Simulation summary

Task: estimate the VASP (PBEsol, Makov-Payne) result for Ge in Al48N48 at +1% strain.
Answer: depth of the (+/−) level 0.447 eV, U value of the defect -0.566 eV and photoionization energy 1.97 eV

Task: estimate the r2SCAN, averaged at 300 K result for monoclinic Pb2SnP2O8 in C2/c, #15.
Answer: average hole effective mass 2.68 m0

Task: estimate the r2SCAN+rVV10 result for rhombohedral ThNF in R-3m, #166.
Answer: V/N 15.6 Å³/atom

Task: estimate the r2SCAN+rVV10 result for chalcopyrite AlCuS2.
Answer: theoretical band-gap energy 2.23 eV
When AlCuS2 (I-42d) is measured, the band gap is 3.49 eV (300 K, optical).

Task: estimate the DFT (PBE) result for tetragonal Tc2CsP2 in I4/mmm, #139.
Answer: calculated density 5.64 g cm⁻³, formation energy with respect to competing phases 61 meV per atom, atomization energy per atom 4.71 eV per atom and D(EF) 0.90 per eV per atom

Q: What does DFT (PBE) give for tetragonal Co2HgS2 in I4/mmm, #139 (no spin)?
A: The formation energy is -0.32 eV per atom.

Q: What does HSE06 hybrid DFT give for alpha-UO3 in P-3m1?
A: The theoretical direct gap Eg^dir is 3.23 eV.
When UO3 (P21) is measured, the band gap is 2.17 eV (experimental value quoted from Idriss).

Task: estimate the DFT code (PBE-D3) result for 1,1,1-trifluoro-N-methylsilanamine at 200 °C.
Answer: reaction energy on oxide -0.50 eV, log10 of the oxide selectivity 1.62, log10 of the dose required to coat the hole (Pa·s) 6.10 and log10 of the fractional coverage of the slower surface -1.15

Q: What does VASP (PBEsol with hybrid band edges) give for (Mg, O)-codoped GaN (10^15.7 and 10^18.5 cm⁻³, respectively) grown at 900 °C with anion share 1 under a hydrogen partial pressure of 10^0 bar and post-annealed at 850 °C (remark: hydrogen from H2 or its compound with the anion, whichever gives it the lower chemical potential)?
A: The acceptor level measured from the valence-band edge is 0.529 eV.

Task: estimate the r2SCAN+rVV10 result for CsErSiS4 in P212121.
Answer: V/N 26.0 Å³/atom
When it is measured, the volume is 26.51 Å³/atom (diffraction).

Q: What does DFT (PBE) give for orthorhombic Al2La3Ca2Si8 in Immm, #71?
A: The net spin moment is 0.00 μB/atom.

Task: estimate the r2SCAN meta-GGA result for orthorhombic RuTaP in Pnma, #62.
Answer: V/N 13.9 Å³/atom

Q: What does r2SCAN meta-GGA give for monoclinic TlPd3Ra2 in Cm, #8?
A: The net spin moment is 0.00 μB/atom.

Task: estimate the DFT (PBEsol) result for 2H-AlGaN2 with a thickness of 20 µm and a doping density of 2.8 × 10¹⁶ cm⁻³.
Answer: mixing energy relative to the binary end members 7.9 meV per atom

Q: What does r2SCAN meta-GGA give for cubic Ga2PtRh in Fm-3m, #225?
A: The V/N is 14.2 Å³/atom.

Task: estimate the DFT (PBEsol) result for tetragonal Sc2Ba3O5S in P4/mmm, #123.
Answer: formation energy -3.06 eV per atom